MACE-MPA-0 (machine-learned potential) run on Ti3Mo2WGe2Si [Amm2] finished: volume per atom = 15.6 Å3/atom
PBEsol run on Zn2PS4 [I-42m, no. 121] finished: volume per atom = 19.7 Å3/atom
PET-OMAD-S (machine-learned potential) run on KScSe2 [P-3m1] finished: volume per atom = 25.6 Å3/atom
r2SCAN run on Mg3TaIr4 [P4/mmm] finished: volume per atom = 15.0 Å3/atom
r2SCAN run on NaCa2SbO [P4/mmm] finished: volume per atom = 21.3 Å3/atom
PBEsol+D3 run on MgInAlTe4 [I-4, no. 82], +1% uniaxial deformation along [100] finished: volume per atom = 31.8 Å3/atom
HSE06 run on Hf2PbSiO8 [Cmm2, no. 35] finished: volume per atom = 11.4 Å3/atom
SevenNet-l3i5 (machine-learned potential) run on YScIn2N4 [I-4m2, no. 119] finished: volume per atom = 13.2 Å3/atom
PBEsol run on BaCoIrCu [Cm] finished: volume per atom = 20.8 Å3/atom
MACE-MPA-0 (machine-learned potential) run on ZrAu2 [I4/mmm, no. 139] finished: volume per atom = 19.2 Å3/atom
AM05 run on PdNi2Ga [P4/mmm, no. 123], biaxial ε_∥ = -1.6%, (110) plane finished: volume per atom = 11.9 Å3/atom
MACE-MPA-0 (machine-learned potential) run on Sb3AsNb4O16 [P1] finished: volume per atom = 14.5 Å3/atom
PBEsol run on V2S3 [R-3c], at 6 GPa finished: volume per atom = 14.4 Å3/atom
GAM run on IrN2 [P21/c] finished: volume per atom = 9.4 Å3/atom
PET-MAD-S 1.6 (machine-learned potential) run on Mo6IrPt [P4/mmm, no. 123] finished: volume per atom = 15.3 Å3/atom
r2SCAN run on EuCuCoP2 [I-4m2] finished: volume per atom = 15.2 Å3/atom
r2SCAN run on SrPtAl2 [R3m, no. 160] finished: volume per atom = 23.5 Å3/atom
r2SCAN run on Mg4YSc3Ir2 [Amm2, no. 38], biaxial ε_∥ = -2.25%, (010) plane finished: volume per atom = 21.1 Å3/atom
GFN1-xTB (tight binding) run on InAl3P3As [P3m1, no. 156] finished: volume per atom = 22.7 Å3/atom
PET-OMat-S (machine-learned potential) run on TaPt [P4/nmm], -1.5% biaxial strain in the (100) plane finished: volume per atom = 16.8 Å3/atom
MEAM (force field) run on MoPt3 [Pmmn, no. 59] finished: volume per atom = 14.9 Å3/atom
r2SCAN+SOC run on Ta3Cr [P4/mmm, no. 123], biaxial ε_∥ = +2%, (100) plane finished: volume per atom = 16.7 Å3/atom
HSE12 run on In3N2As [Cm, no. 8] finished: volume per atom = 18.8 Å3/atom
PET-MAD-S 1.6 (machine-learned potential) run on CsNaSeF6 [P312], -1% biaxial strain in the (0001) plane finished: volume per atom = 19.9 Å3/atom
PET-OMAD-S (machine-learned potential) run on KSrRhH6 [F-43m, no. 216] finished: volume per atom = 12.5 Å3/atom
r2SCAN run on Sn3GeSi2 [P-1, no. 2] finished: volume per atom = 27.4 Å3/atom
r2SCAN run on LiCdInSe3 [Cm, no. 8], biaxial ε_∥ = +1.2%, (001) plane finished: volume per atom = 27.4 Å3/atom
r2SCAN run on IrGa [P6_3/mmc, no. 194] finished: volume per atom = 15.9 Å3/atom [lab value: IrGa (Pm-3m): volume 13.55 Å³/atom (diffraction)]
MACE-MPA-0 (machine-learned potential) run on Sc2PbTiO6 [R3], +1.2% biaxial strain in the (0001) plane finished: volume per atom = 13.0 Å3/atom
OFR2 run on half-Heusler LiInGe [F-43m, no. 216] finished: volume per atom = 20.6 Å3/atom
r2SCAN run on SrBe2PAs [I4mm, no. 107] finished: volume per atom = 17.7 Å3/atom
BEEF-vdW run on BeZnGe2N4 [I-4], at 4.5 GPa finished: volume per atom = 10.4 Å3/atom